Ti2Nb4CN5 (P1), P_{N} defect (site 1 of 5), 1-in-15 replacement; HSE12s; density of states within about 0.4 eV of the Fermi energy: 0.324 states/eV per atom
Fe3Pt4Ni (Pmma); r2SCAN; length of lattice vector a: 8.703 Å; unit-cell parameter b: 5.478 Å; unit-cell parameter c: 4.601 Å
Ni4AlGe (Pmc21), neutral Ge vacancy, 24-atom cell, from the pure elements; r2SCAN; energy of formation: 2.5 eV
Cs2PtF6 (Fm-3m), (110) surface plane, slab thickness = 9.5 Å; PBEsol; conduction band minimum below the vacuum level: 4.1 eV
Sr2RhAgN (P4/mmm); PBEsol+DMFT; maximum PM-phase persistent d-shell moment: 0.066 μ_B; maximum instantaneous local moment of a d shell: 1.153 μ_B; mass enhancement m*/m: 1.049
V2AlC (R3m), (11-20) surface plane, slab thickness = 7.2 Å; PBEsol; density of states within about 0.2 eV of the Fermi energy: 0.753 states/eV per atom
Au3Zn (P-6m2); LDA (remark: doubtful); density of states within about 0.4 eV of the Fermi energy: 0.382 states/eV per atom
MgNi4O8 (R-3m), Se substituting for O (3-fold site), 1 in 16; WC (remark: not the ground state); net magnetic moment of the simulation cell (spin only): 3.963 μ_B; maximum atom-resolved spin moment: 1.551 μ_B
Rb2ZrCl4Br2 (I4/m), Ta_{Zr} defect, 1-in-4 replacement; r2SCAN; net magnetic moment of the simulation cell (spin only): 0.999 μ_B; maximum atom-resolved spin moment: 0.734 μ_B
K2S2O5 (P21/m); HSE06; cell volume per atom: 18 Å³/atom [expt.: volume 17.50 Å³/atom (diffraction)]
Ti6VCrMn8 (I4/mmm); r2SCAN; formation energy: 0.0 eV atom⁻¹
Zn3Ta2O8 (C2/c), Co substituting for Zn (site 1 of 2), 1 in 6; TASK; net magnetic moment of the simulation cell (spin only): 2.99 μ_B; maximum atom-resolved spin moment: 2.680 μ_B
Co2Al5 (R-3m), (11-20) surface plane, slab thickness = 5.5 Å; EAM (force field); γ_surf: 1.3 J/m^2
SrCuInS3 (Cmcm), I_{S} defect (5-fold site), 1-in-18 replacement; LDA (remark: doubtful: it includes the strain energy of another functional's geometry); substitution energy: 0.7 eV
LaScAl4 (C2/m), neutral Sc_{La} defect, periodic cell with 36 atoms; LDA; density of states within about 0.4 eV of the Fermi energy: 0.619 states/eV per atom
Sc3FeC4 (Immm), (100) surface, 5.0 Å film; PET-OMat-S (machine-learned potential); γ_surf: 1.7 J/m^2
SnSSe (P2/m), sheet, 1 layer; rev-vdW-DF2; ionization energy: 6.3 eV
CsRbCd2P2 (P-3m1); HSE06; calculated largest gap near E_F: 0.991 eV; calculated HOMO-LUMO energy gap ΔE_HL: 0.991 eV
Ag2Zn3Ga2 (C2/m); PBEsol (remark: doubtful: it relaxed to a cell whose proportions differ from the given one's by over 8%); formation energy: 0.0 eV atom⁻¹
Na2Fe2OSe2 (I4/mmm), (100) surface, 4.0 Å film; HSE12s; net spin moment: 1.1 μ_B/atom
Sc3Ni8Sn (Cm); vdW-DF-C09; density of states within about 0.4 eV of the Fermi energy: 0.878 states/eV per atom
BaAg5Zn2 (Immm); PET-OMAD-S (machine-learned potential) (remark: without LO-TO splitting); maximum zone-center phonon frequency (no LO-TO splitting): 205 1/cm
TaMoIr2 (P4/mmm), neutral V_{Ta} defect, periodic cell with 32 atoms; HSE06; density of states within about 0.4 eV of the Fermi energy: 0.669 states/eV per atom
Rb2PdP2 (Cmcm), (100) surface plane, slab thickness = 13.0 Å; MS0; conduction band minimum below the vacuum level: 1.6 eV
Hf4Se5Te3 (Pm), sheet, 1 layer; rVV10; work function φ: 5.0 eV
Ga4Al2P3As3 (Pm), neutral Al-on-As antisite (site 1 of 3), 24-atom cell; r2SCAN; average outward displacement of the defect's nearest neighbors: 0.087 Å; largest host-atom relaxation distance: 0.123 Å
Sr3ZrFe2O9 (P-3m1); HSE12s; maximum atom-resolved spin moment: 3.862 μ_B
Rb (I4/mmm); HSE06; calculated band gap: 0.0 eV [expt.: Rb (Im-3m): band gap 0 eV (a metal, no gap)]
CaMg2Zn9 (C2/m), (100) surface, 12.7 Å film; r2SCAN; work function φ: 4.3 eV
CdSnS2 (P4/mmm), neutral H_{i} defect, pure-element reservoirs, 32-atom supercell; rVV10; energy of formation: 1.2 eV
LiYbO2, (001)-oriented film, roughly 7 Å in thickness, outermost Yb sites occupied by Fe; HSE06; maximum atom-resolved spin moment: 3.864 μ_B
W2Mo3S2Se8, two-dimensional (2D) nanosheet; SCAN+rVV10; ionization energy: 5.5 eV